{"formula": "ScInGa2O6", "sg": "R3", "xc": "PBEsol", "calculated widest gap in the density of states around EF [eV]": 2.769, "calculated HOMO-LUMO gap [eV]": 2.769}
{"formula": "HfSnS4", "sg": "P-3m1", "case": "Nb replacing Hf (NbHf), substituted fraction x = 1/4", "xc": "LDA", "remark": "doubtful: the moment doesn't fit the electron count, so bands are partly filled on this k-mesh", "total spin moment ms of the cell [μB]": 0.661, "maximum site-projected spin moment [μB]": 0.320}
{"formula": "TiS2", "sg": "P6_3/mmc", "case": "2D sheet, 1L", "xc": "rev-vdW-DF2", "ionization potential (IP) [eV]": 6.94}
{"formula": "MgCdS2", "sg": "P3m1", "case": "neutral S self-interstitial (S_i), 36-site supercell", "xc": "PW91", "calculated widest gap in the density of states around EF [eV]": 1.904, "calculated HOMO-LUMO gap [eV]": 1.904}
{"formula": "PtFe", "sg": "R-3m", "expt.": "PtFe (L1_0, P4/mmm): saturation moment per atom = 1.7 μB (approximate value, magnetometry)", "xc": "PBE", "magnetization M [μB per atom]": 1.58}
{"formula": "cubic perovskite BaSnO3", "expt.": "volume = 13.87 Å³/atom (diffraction)", "xc": "r2SCAN", "volume [Å3/atom]": 14.1}
{"formula": "GeSiN2O", "sg": "P2_1", "case": "(001) face, 19.2 Å thick film", "xc": "MACE-MPA-0+D3(BJ) (machine-learned potential)", "surface energy [J/m²]": 1.64}
{"formula": "ScVSi2S2", "sg": "P4mm", "xc": "PBE", "density of states within about 0.4 eV of the Fermi energy [states/eV per atom]": 0.455}
{"formula": "B2 YRh", "sg": "Pm-3m", "case": "(110) face, 14.4 Å thick film", "xc": "PBEsol", "surface energy [J/m²]": 1.42}
{"formula": "LiCr3O8", "sg": "Pnnm", "case": "Be substituting for Li, 1 in 4", "xc": "r2SCAN+rVV10", "remark": "not the ground state", "total spin moment ms of the cell [μB]": 13, "maximum site-projected spin moment [μB]": 2.290}
{"formula": "InAlAs2", "sg": "P-3m1", "case": "(10-10) surface, 10.0 Å film", "xc": "LDA", "remark": "doubtful: it includes the strain energy of another functional's geometry", "surface energy [J/m²]": 0.81}
{"formula": "CoNiGeSi", "sg": "Pmm2", "xc": "LDA", "remark": "doubtful: it includes the strain energy of another functional's geometry", "formation energy from the elements [eV per atom]": -0.29}
{"formula": "alpha-Ge3N4", "case": "C replacing N (CN) (site 4 of 4), substituted fraction x = 1/16", "xc": "SevenNet-l3i5+D3(BJ) (machine-learned potential)", "substitution energy E_sub [eV]": 2.60}
{"formula": "LaY4N5", "sg": "R-3m", "case": "(11-20) face, 7.0 Å thick film", "xc": "PBE", "ionization potential (IP) [eV]": 2.74}
{"formula": "PdNiGeSi", "sg": "Pmn2_1", "case": "(010) face, 16.6 Å thick film", "xc": "PBE", "electron work function [eV]": 4.59}
{"formula": "VWGe2Si2", "sg": "Cmmm", "case": "(010) face, 12.0 Å thick film", "xc": "PBE", "surface energy [J/m²]": 1.65}